Simulation summary

GaAlS₃ (R32), P(S) defect (site 1 of 2), 1 in 24
functional: HSE
calculated largest gap near EF: 1.033 eV
calculated electronic gap between occupied and empty levels: 1.033 eV
total spin magnetic moment of the cell: 1 Bohr magnetons
highest spin moment of any atom: 0.400 Bohr magnetons

AgInSe₂ (silver indium selenide) (R-3m), Ti(In) defect, 1 in 7
functional: HSE
calculated largest gap near EF: 0.218 eV
calculated electronic gap between occupied and empty levels: 0.000 eV
experiment: undoped AgInSe2 (I-42d): band gap 1.2 eV (polycrystal, 295 K, optical transmittance)

Al₇P₄As₃ (Cm), Si(As) defect (site 1 of 3), 1 in 6
functional: LDA
calculated largest gap near EF: 0.927 eV
calculated electronic gap between occupied and empty levels: 0.000 eV

MgCd₂STe₂ (P3m1), In(Cd) defect (next to 3 S and 1 Te), 1 in 8
functional: HSE
remark: doubtful
calculated largest gap near EF: 0.383 eV
total spin magnetic moment of the cell: 0.500 Bohr magnetons
highest spin moment of any atom: 0.148 Bohr magnetons

Na₂HgSe₂ (I4/mmm), Ca(Na) defect, 1 in 10
functional: TASK
calculated largest gap near EF: 1.302 eV
calculated electronic gap between occupied and empty levels: 0.000 eV

K2LiAlP2 (Ibam), Cd substituting for Li, 1 in 4
functional: HSE
calculated largest gap near EF: 1.941 eV
calculated electronic gap between occupied and empty levels: 0.000 eV

KTaO₃ (potassium tantalate) (C2/m), Ge(Ta) defect, 1 in 6
functional: TASK
calculated largest gap near EF: 3.725 eV
calculated electronic gap between occupied and empty levels: 1.282 eV
experiment: undoped KTaO3 (perovskite, Pm-3m): band gap 3.5 eV

NaAuPbTe₂ (P-1), V(Te)× defect, 30-atom cell
functional: HSE
calculated largest gap near EF: 1.291 eV
calculated electronic gap between occupied and empty levels: 1.291 eV

Cs₂TlTiBr₆ (I4/mmm), Cl(Br) defect, 1 in 18
functional: GGA-PBEsol
calculated largest gap near EF: 1.760 eV
calculated electronic gap between occupied and empty levels: 0.000 eV

ordered In₀.₆Ga₀.₄P (I-4m2), Te(P) defect (next to 2 Ga and 2 In), 10% Te
functional: HSE
calculated largest gap near EF: 1.278 eV
calculated electronic gap between occupied and empty levels: 0.000 eV

SrCa₅S₆ (C2/m)
functional: HSE
calculated largest gap near EF: 3.420 eV
calculated electronic gap between occupied and empty levels: 3.420 eV

Mg2SiO4 (P-3m1), Mo substituting for Si, 1 in 6
functional: r²SCAN
calculated largest gap near EF: 2.888 eV
calculated electronic gap between occupied and empty levels: 1.629 eV
experiment: undoped Mg2SiO4 (forsterite, Pnma): optical gap 7.5 eV (single crystal, onset of absorption, possibly excitonic, band gap may be higher, optical transmission)

MgVO₃ (Cmcm), Ru(V) defect, 1 in 6
functional: vdW-DF
calculated largest gap near EF: 0.710 eV
calculated electronic gap between occupied and empty levels: 0.710 eV

Pb₃Cd₃S₅Se (P1), Pb(S)× defect (site 3 of 5), 24-atom cell
functional: rev-vdW-DF2
calculated largest gap near EF: 0.298 eV
calculated electronic gap between occupied and empty levels: 0.000 eV

Ga6Al2As7Sb (Pmm2), neutral Ga vacancy (site 3 of 3), 32-atom cell
functional: GGA-PBEsol
calculated largest gap near EF: 0.315 eV
calculated electronic gap between occupied and empty levels: 0.000 eV

Cs₂BaThS₄ (P2/m), As(S) defect (next to 1 Th), 6.25% As
functional: HSE
remark: doubtful
calculated largest gap near EF: 1.245 eV

La₂CN₃Cl (Cmmm), Te(Cl) defect, 1 in 4
functional: LDA
remark: doubtful
calculated largest gap near EF: 1.822 eV

MgHf₂O₅ (Cmc2₁), Hᵢ× defect, 32-atom cell
functional: HSE
calculated largest gap near EF: 4.183 eV
calculated electronic gap between occupied and empty levels: 1.154 eV
total spin magnetic moment of the cell: 1 Bohr magnetons
highest spin moment of any atom: 0.097 Bohr magnetons

Cs₄Ag₂PBi (Amm2)
functional: r2SCAN0
calculated largest gap near EF: 2.474 eV
calculated electronic gap between occupied and empty levels: 2.474 eV

NaLaOsH6 (F-43m)
functional: HSE
calculated largest gap near EF: 3.731 eV
calculated electronic gap between occupied and empty levels: 3.731 eV

CuHgSI (Pna2₁), Cu(S)× defect, 32-atom cell
functional: GGA-PBEsol
remark: doubtful
calculated largest gap near EF: 0.341 eV

GeSi₅C₅Sn (P3), As(C) defect (site 2 of 3), 1 in 30
functional: r²SCAN
calculated largest gap near EF: 1.816 eV
calculated electronic gap between occupied and empty levels: 0.000 eV

NiAs-type magnesium telluride (P6₃/mmc)
functional: DD-r2SCANH
calculated largest gap near EF: 1.877 eV
calculated electronic gap between occupied and empty levels: 1.877 eV
experiment: MgTe (F-43m): band gap 3.6 eV

Ra₂MgSb₂ (Ibam), K(Ra) defect, 1 in 12
functional: HSE
calculated largest gap near EF: 1.368 eV
calculated electronic gap between occupied and empty levels: 0.000 eV